* Si₂CGe (P3m1): LDA cell volume per atom 14 Å3/atom
* FeNiB2 (Amm2), -2% uniaxial strain along [010]: MACE-MPA-0 (machine-learned potential) cell volume per atom 8 Å3/atom
* AlIn₃SbN₃ (R3m): PBE+D3 cell volume per atom 18 Å3/atom
* ordered Mg₀.₂₅Cd₀.₅Zn₀.₂₅Se (Imm2): PBEsol cell volume per atom 26 Å3/atom
* ordered Zr₀.₅Ti₀.₅O₂ (Pc), biaxial ε_∥ = -1.2%, (010) plane: LDA cell volume per atom 10 Å3/atom
* MnRuP2 (P21/m), -4.5% biaxial strain in the (100) plane: PBEsol cell volume per atom 11 Å3/atom
* cristobalite-type BAsO₄, biaxial ε_∥ = +2%, (110) plane: LDA cell volume per atom 11 Å3/atom; vs experiment: unstrained BAsO4 (I-4): volume 11.26 Å³/atom (diffraction)
* In₂GaN₃ (P3m1): PBEsol cell volume per atom 14 Å3/atom
* Mg2GeO4 (P-3m1), -1.6% uniaxial strain along [11-20]: PBE cell volume per atom 11 Å3/atom; vs experiment: unstrained Mg2GeO4 (Fd-3m): volume 10.01 Å³/atom (diffraction)
* NaNbN₂ (R3̄m), biaxial ε_∥ = +2%, (0001) plane: r2SCAN cell volume per atom 12 Å3/atom
* CoNiGe₄ (R3̄m), uniaxially strained by -0.5% along [0001]: LDA cell volume per atom 14 Å3/atom
* Ag₂CO₃ (P2₁/m): vdW-DF-C09 cell volume per atom 12 Å3/atom; vs experiment: volume 12.57 Å³/atom (diffraction)
* Ga₂Al₂N₃P (Cm), uniaxially strained by +2.4% along [010]: MACE-MPA-0 (machine-learned potential) cell volume per atom 14 Å3/atom
* Ga4Se3S (P3m1): SevenNet-0+D3(BJ) (machine-learned potential) cell volume per atom 24 Å3/atom
* SrGaSO₂ (P4/mmm): PET-OMat-S (machine-learned potential) cell volume per atom 16 Å3/atom
* RuNiCuAl (P4mm): MACE-MPA-0 (machine-learned potential) cell volume per atom 12 Å3/atom